Crystal; Symmetry; Case; Theory; Remark; Result; observed
monoclinic CaSb7Te6; Pm, #6; short dopant–dopant distance; PET-MAD-S 1.6 (machine-learned potential); -; interaction energy of the pair (negative for attraction) 0.144 eV; -
Y4N2S2Se; C2/m; (010) surface, 3.8 Å film; DFT-HSE06; -; "mean distance to the nearest neighbour 2.296 Å; distance between the film's outermost nuclei 4.329 Å; shortest distance between two atoms 2.109 Å"; -
tetragonal Bi2Pd4Sr; P4_2/mnm, #136; -; PET-OMat-S (machine-learned potential); -; volume 22 Å³ per atom; -
tetragonal BiOS(100) surface; I4/mmm, #139; 3.9 Å thin film; SOGGA; -; ionization potential 5.1 eV; -
orthorhombic CCs; Pnma, #62; point defect B(C) (6-fold site), 1-in-16 replacement; DFT-PBEsol; doubtful: the cell isn't fully relaxed; substitution energy 2.1 eV; -
monoclinic AuGa2La; C2/m, #12; -; PET-OMat-S (machine-learned potential); -; volume 22 Å³ per atom; -
orthorhombic C2WY; Pnma, #62; point defect B(C) (next to 2 W), 1-in-16 replacement; BEEF-vdW; -; density of states within about 0.4 eV of the Fermi level 0.331 states/eV per atom; -
rhombohedral As2AuCs5; R-3m, #166; -; DFT-PBEsol; -; volume 38 Å³ per atom; -
tetragonal AgMg4Sc3; P4/mmm, #123; -; DFT-PBEsol; -; volume 21 Å³ per atom; -
tetragonal CaS3Sn2(110) surface; I4/mmm, #139; 11.4 Å thin film; r²SCAN+SOC; -; electron affinity 2.8 eV; -
cubic IrNb3; Pm-3n, #223; point defect Lu(Nb), with 8.33% lutetium; SCAN; -; density of states within about 0.4 eV of the Fermi level 0.605 states/eV per atom; -
tetragonal potassium monouranate; I4/mmm, #139; -; DFT-HSE06; -; volume 18 Å³ per atom; volume 17.62 Å³/atom (diffraction)